Computed values

We ran r²SCAN on tetragonal CoFe3S4 (space group P-42m) and found that its largest atomic moment is 3.00 μB and its magnetisation is 0.00 T.

When orthorhombic IrRhV2 (space group Amm2) is calculated with r²SCAN (remark: the magnetic order is undecided), the largest atomic moment is 0.37 μB, the magnetisation is 0.00 T, the size of the spin polarisation at Fermi level is 0.00 % and the lead of parallel spins over the best other order is -2 meV per magnetic atom.

When CrTi2VO5N (space group P1) is calculated with r²SCAN, the largest atomic moment is 2.29 μB, the magnetisation is 0.00 T and the lead of parallel spins over the best other order is -181 meV per magnetic atom.

We ran r²SCAN on rhombohedral AlB2CrO6 (space group R-3) (remark: the magnetic order is undecided) and found that its largest atomic moment is 2.47 μB, its magnetisation is 0.42 T and its lead of parallel spins over the best other order is 0.0 meV per magnetic atom.

We ran r²SCAN+U on triclinic Cs3NiO3 (space group P-1) and found that its largest atomic moment is 1.83 μB, its magnetisation is 0.00 T and its lead of parallel spins over the best other order is -1 meV per magnetic atom.

We ran r²SCAN on hexagonal Mn2Si (space group P63/mmc) and found that its largest atomic moment is 3.23 μB, its magnetisation is 1.86 T, its size of the spin polarisation at Fermi level is 34 % and its lead of parallel spins over the best other order is 36 meV per magnetic atom.

When monoclinic Bi2FeNb3O12 (space group Pc) is calculated with r²SCAN+U, the largest atomic moment is 3.97 μB, the magnetisation is 0.00 T and the lead of parallel spins over the best other order is -6.7 meV per magnetic atom.

We ran r²SCAN on L10 FeNi (space group P4/mmm) and found that its largest atomic moment is 2.95 μB, its magnetisation is 1.84 T, its size of the spin polarisation at Fermi level is 55 % and its lead of parallel spins over the best other order is 136 meV per magnetic atom. In experiments on FeNi (alloy, Fm-3m), the ordered moment is 2.6 μB (for Fe, neutron diffuse scattering). In experiments on FeNi (fcc, Fm-3m), the saturation magnetisation is 1.6 T.

When hexagonal B2Co3Ho (space group P6/mmm) is calculated with r²SCAN (remark: 4f moments left out), the largest atomic moment is 0.60 μB, the magnetisation is 0.00 T, the size of the spin polarisation at Fermi level is 0.00 % and the lead of parallel spins over the best other order is -15 meV per magnetic atom. As measured, B2Co3Ho (P6/mmm) has a saturation moment per atom of 1.627 μB (magnetization at 4.2 K up to 7 T). As measured, B2Co3Ho (phase not stated) has an ordered moment of 5.08 μB (for Ho, 4.5 K, neutron diffraction).

We ran r²SCAN on Mn2Fe3Al3 (space group C2/m) and found that its largest atomic moment is 2.89 μB, its magnetisation is 1.45 T, its size of the spin polarisation at Fermi level is 35 % and its lead of parallel spins over the best other order is 47 meV per magnetic atom.

We ran r²SCAN on cubic CScW (space group F-43m) (remark: the magnetic order is undecided) and found that its largest atomic moment is 0.08 μB, its magnetisation is 0.07 T and its size of the spin polarisation at Fermi level is 8 %.

We ran r²SCAN+U on monoclinic BaFe2O4 (space group P21) and found that its largest atomic moment is 3.67 μB, its magnetisation is 0.00 T and its lead of parallel spins over the best other order is -306 meV per magnetic atom. As measured, BaFe2O4 (Cmc21) has an ordered moment of 4.58 μB (for Fe).

We ran r²SCAN+U on monoclinic Cr16O23 (space group P2) and found that its largest atomic moment is 2.52 μB, its magnetisation is 0.00 T and its lead of parallel spins over the best other order is -60 meV per magnetic atom.

We ran r²SCAN+U on monoclinic CuLi2O3 (space group C2/m) (remark: the magnetic order is undecided) and found that its largest atomic moment is 0.58 μB, its magnetisation is 0.23 T, its size of the spin polarisation at Fermi level is 100 % and its lead of parallel spins over the best other order is 3 meV per magnetic atom.

When perovskite CaMoO3 is calculated with r²SCAN+U, the largest atomic moment is 1.02 μB, the magnetisation is 0.00 T and the lead of parallel spins over the best other order is -62 meV per magnetic atom.

When hexagonal InLa6Mg (space group P-6m2) is calculated with r²SCAN (remark: the magnetic order is undecided), the largest atomic moment is 0.11 μB, the magnetisation is 0.04 T, the size of the spin polarisation at Fermi level is 22 % and the lead of parallel spins over the best other order is 2 meV per magnetic atom.

We ran r²SCAN on cubic MnRu2Ta (space group Fm-3m) and found that its largest atomic moment is 3.83 μB, its magnetisation is 0.00 T, its size of the spin polarisation at Fermi level is 0.00 % and its lead of parallel spins over the best other order is -9 meV per magnetic atom.

When FeNi6Zn (space group P4/mmm) is calculated with r²SCAN, the largest atomic moment is 3.14 μB, the magnetisation is 0.88 T, the size of the spin polarisation at Fermi level is 37 % and the lead of parallel spins over the best other order is 44 meV per magnetic atom.

When tetragonal CuNi3O4 (space group I4/mcm) is calculated with r²SCAN+U, the largest atomic moment is 1.66 μB, the magnetisation is 0.00 T and the lead of parallel spins over the best other order is -85 meV per magnetic atom.

When RhPt2 (space group P-3m1) is calculated with r²SCAN+D3 (remark: the magnetic order is undecided), the largest atomic moment is 1.03 μB, the magnetisation is 0.00 T, the size of the spin polarisation at Fermi level is 0.00 % and the lead of parallel spins over the best other order is -4 meV per magnetic atom.

We ran r²SCAN on cubic FeMnSi2 (space group Fm-3m) and found that its largest atomic moment is 0.30 μB, its magnetisation is 0.14 T, its size of the spin polarisation at Fermi level is 50 % and its lead of parallel spins over the best other order is 4 meV per magnetic atom.

We ran r²SCAN+U on briartite (Cu2FeGeS4) and found that its largest atomic moment is 3.41 μB, its magnetisation is 0.00 T and its lead of parallel spins over the best other order is -4 meV per magnetic atom. Experimentally, Cu2FeGeS4 (I-42m) has an ordered moment of 3.5 μB (for Fe, give or take 0.3, at 4.2 K, by neutron diffraction, on a powder).

We ran r²SCAN+U on monoclinic Cu5GeNa10O20Ti4 (space group C2/m) (remark: the magnetic order is undecided) and found that its largest atomic moment is 0.69 μB, its magnetisation is 0.14 T and its lead of parallel spins over the best other order is 0.0 meV per magnetic atom.

We ran r²SCAN on tetragonal Co3FeGa4 (space group P4/mmm) and found that its largest atomic moment is 2.36 μB, its magnetisation is 0.00 T, its size of the spin polarisation at Fermi level is 0.00 % and its lead of parallel spins over the best other order is -14 meV per magnetic atom.

We ran r²SCAN+U on orthorhombic CuMn2N5P2 (space group Cmc21) and found that its largest atomic moment is 3.97 μB, its magnetisation is 0.00 T and its lead of parallel spins over the best other order is -140 meV per magnetic atom.

We ran r²SCAN+U on monoclinic Mn9O28Sm7 (space group Pm) (remark: 4f moments left out) and found that its largest atomic moment is 3.31 μB, its magnetisation is 0.65 T and its lead of parallel spins over the best other order is 3 meV per magnetic atom.

We ran r²SCAN on orthorhombic CoLaMg (space group Cmcm) and found that its largest atomic moment is 1.57 μB, its magnetisation is 0.00 T, its size of the spin polarisation at Fermi level is 0.00 % and its lead of parallel spins over the best other order is -37 meV per magnetic atom.

When tetragonal Fe2Ge3 (space group P-4c2) is calculated with r²SCAN, the largest atomic moment is 1.87 μB, the magnetisation is 0.00 T and the lead of parallel spins over the best other order is -257.6 meV per magnetic atom.

We ran r²SCAN on cubic Ba2MoO6Ti (space group Fm-3m) and found that its largest atomic moment is 0.83 μB, its magnetisation is 0.00 T, its size of the spin polarisation at Fermi level is 0.00 % and its lead of parallel spins over the best other order is -79 meV per magnetic atom.

When MgAlVO4 (space group Imma) is calculated with r²SCAN+U, the largest atomic moment is 1.54 μB, the magnetisation is 0.00 T and the lead of parallel spins over the best other order is -2 meV per magnetic atom.

We ran r²SCAN on LiCr2Te4 (space group C2/m) and found that its largest atomic moment is 3.11 μB, its magnetisation is 0.36 T, its size of the spin polarisation at Fermi level is 32 % and its lead of parallel spins over the best other order is 6 meV per magnetic atom.

We ran r²SCAN+U on orthorhombic Cu2O5Y2 (space group Pna21) (remark: the magnetic order is undecided) and found that its largest atomic moment is 0.67 μB, its magnetisation is 0.00 T and its lead of parallel spins over the best other order is 0.0 meV per magnetic atom.